Computed values

TiCo₂Al₂ (I4mm), -2% uniaxial strain along [100]
functional: PET-OMAD-S (machine-learned potential)
E_strain: 3.268 meV atom⁻¹
σ (uniaxial, tension positive): -4.405 GPa

GaPSe4 (I-4), -1.2% biaxial strain in the (001) plane
functional: DFT (PBE)
cell length a: 5.900 Å
unit-cell parameter c: 9.497 Å
calculated density: 4.185 g/cc
average nearest-neighbor distance: 2.277 Å
d_min(Se–first shell): 2.240 Å
longest Se–neighbour distance in the first coordination sphere: 2.462 Å

SiC (Iba2)
functional: rSCAN
atomic volume: 10 A^3/atom
measured: SiC (R3m): volume 10.33 Å³/atom (diffraction)

FePt₂Cu (Pmmm), +2% uniaxial strain along [010], other dimensions held
functional: DFT (PBEsol)
net magnetization: 0.0 Bohr magnetons per atom

SrPbSn₂O₆ (Pmn2₁)
functional: DFT (PBE)
me*: 0.71 m0

V₂Se₃Te (P3m1), on the lattice of Ta2Se3Te
functional: PBE+D3(BJ)
calculated energy gap: 0.0 eV

As₂Sb₂S₃Se₃ (R3m), at 1 GPa
functional: PBE+D3(BJ)
harmonic average of the effective mass of holes over crystal directions: 0.798 m0

Ta₅NbN₃ (Cm), +1% biaxial strain in the (001) plane
functional: DFT (PBE)
atomic volume: 14 A^3/atom

LiLaVAs₂ (Pmmm), +1.2% biaxial strain in the (100) plane
functional: DFT-LDA
N(E) within ~0.2 eV of EF: 0.691 states/eV per atom
spin polarization near the Fermi level: 24.25 %
maximum local spin moment: 1.572 Bohr magnetons

B₅P₃As₂ (R3m), -3% uniaxial strain along [0001]
functional: DFT (PBEsol)
cell length a: 3.282 Å
unit-cell parameter c: 38.86 Å
calculated density: 4.080 g/cc
average nearest-neighbor distance: 1.947 Å
d_min(P–first shell): 1.907 Å
longest P–neighbour distance in the first coordination sphere: 1.987 Å

Ni (Fm-3m), -1% biaxial strain in the (111) plane
functional: DFT (PBEsol)
atomic volume: 10 A^3/atom
measured: unstrained Ni (Fm-3m): volume 10.94 Å³/atom (diffraction)

Nb₂W₂CN₃ (Cmmm)
functional: DFT (r2SCAN)
N(E) within ~0.2 eV of EF: 0.502 states/eV per atom

WTaSe₃Te (P3m1)
functional: LDA (VWN)
N(E) within ~0.2 eV of EF: 0.644 states/eV per atom

NaMoN₃ (Pm3̄m)
functional: r2SCAN+rVV10
calculated energy gap: 0.0 eV

TiSiO₄ (Pmma)
functional: DFT (PBE)
cell length a: 5.482 Å
unit-cell edge length b: 5.675 Å
unit-cell parameter c: 8.016 Å
calculated density: 1.864 g/cc
average nearest-neighbor distance: 1.687 Å
d_min(Si–first shell): 1.631 Å

bcc W
functional: DFT (PBEsol)
calculated density: 19.41 g/cc
average nearest-neighbor distance: 2.734 Å
cell length a: 3.156 Å
mean distance d_avg of the 8 nearest atoms from the W site: 2.734 Å
measured: density 19.3 g/cm³ (bcc, wire), a = 3.16 Å (bcc, 298 K)